DFT results

formula & symmetry & system & observed & functional & calculated band-gap energy [eV] \\
\hline
anatase-type ZrO2 & I41/amd & +1% biaxial strain in the (001) plane & unstrained ZrO2 (phase not stated): band gap = 5.8 eV & GW (G0W0@PBE) & 5.51 \\
tetragonal VTiCN & P4/mmm & uniaxially strained by +2% along [001] & - & LDA & 0.00 \\
tetragonal CsY$_2$CAs & P4mm & +0.5% equibiaxial strain in (001) & - & HSE06@PBE & 1.16 \\
Co2VSi & Fm-3m & - & - & TPSS & 0.00 \\
hexagonal ordered W$_{0.5}$Mo$_{0.5}$S$_2$ & P$\bar{6}$m2 & under 2 GPa pressure & W0.5Mo0.5S2 (alloy, P63/mmc) at ambient pressure: band gap = 1.4 eV (photoluminescence at ambient conditions) & GFN1-xTB (tight binding) & 1.07 \\
MgB2H8 & P42nm & +1% biaxial strain in the (100) plane, other dimensions held & - & LDA & 5.30 \\
α-NaS & P$\bar{6}$2m & - & - & PBEsol & 0.77 \\
Cu3Au-type ScPt$_3$ & - & using the TiPt$_3$ cell parameters & - & PBEsol & 0.00 \\
LiZnN & P-43m & - & LiZnN (F-43m): band gap = 1.91 eV (at an unstated temperature) & PBEsol & 0.98 \\
RbLiF2 & C2/c & +2.4% uniaxial strain along [100] & - & r2SCAN & 7.26 \\
monoclinic ordered In$_{0.75}$Al$_{0.25}$N & Cm & -0.75% equibiaxial strain in (001) & - & RPBE & 0.35 \\
SnSSe & C2/m & -2.25% uniaxial strain along [010] & SnSSe (alloy, P-3m1): band gap = 1.59 eV (nanostructure, diffuse reflectance) & LDA (VWN) & 0.49 \\
trigonal AlB$_2$N$_3$ & P3m1 & under 2 GPa pressure & - & rev-vdW-DF2 & 0.00 \\
triclinic ordered Hg$_{0.5}$Zn$_{0.5}$PtF$_6$ & P$\bar{1}$ & - & - & PBEsol & 1.97 \\
B3 BeSe & - & uniaxially strained by +2% along [110] & unstrained BeSe (F-43m): band gap = 4.2 eV & HSE06@PBE & 3.31 \\
CdSnO3 & C2/m & - & CdSnO3 (perovskite): band gap = 3.0 eV & PBE & 0.41 \\